With HSE06, we obtain for Cd3Hg5S7Se (space group P3m1) a calculated band gap of 0.36 eV.

With HSE06, we obtain for Ga2AsBi (space group I-42d) (pressure: 4.5 GPa) a calculated band gap of 0.39 eV.

Calculations on MgCdBe2Te4 (space group P3m1) with HSE12 yield a calculated band gap of 2.66 eV.

With mBEEF, we obtain for Mn3Pt (space group P-4m2) a calculated band gap of 0.00 eV. In the lab, Mn3Pt (cubic L1_2, Pm-3m) shows a band gap of 0 eV (metallic, no gap).

With PBEsol, we obtain for chalcopyrite CdSnP2 (space group I-42d) a calculated band gap of 0.37 eV. When it is measured, the band gap is 1.23 eV (77 K, direct, A transition, photoluminescence).

Calculations on ZrPt7 (space group Fm-3m) with MVS yield a calculated band gap of 0.00 eV.

Calculations on SrPbCu4O6 (space group C2/m) (-4.5% strain applied along the [100] axis) with LDA+U yield a calculated band gap of 0.00 eV.

Calculations on Zr3PdNiCuAl3 (space group P-6) (biaxially strained by +1.5% in the (11-20) plane) with HSE06 yield a calculated band gap of 0.00 eV.

Calculations on Hg5ZnS2Te4 (space group P3m1) (-1% strain applied along the [1-100] axis) with LDA yield a calculated band gap of 0.00 eV.

Calculations on CrMnAs2 (space group Pmn21) (biaxially strained by +0.5% in the (100) plane) with HSE06 (remark: doubtful: it relaxed to a cell whose proportions differ from the given one's by over 8%) yield a calculated band gap of 0.00 eV.

With PBEsol+D3(BJ), we obtain for Hg4Se2STe (space group I-42m) a calculated band gap of 0.00 eV.

Calculations on Ta2NbSbO10 (space group Pm) (+4.5% biaxial strain in the (010) plane) with PBE0@PBE yield a calculated band gap of 3.89 eV.

With HSE12s, we obtain for W3Ta2TiAl2 (space group Pm) a calculated band gap of 0.00 eV.

Calculations on Cd6Au (space group R-3) (keeping the Cd6Cu lattice) with HSE12s yield a calculated band gap of 0.00 eV.

Calculations on Sr6IrO (space group P-31m) with HISS yield a calculated band gap of 0.00 eV.

Calculations on Ca3Ga3Si2SbO14 (space group P321) with HSE06 yield a calculated band gap of 5.47 eV.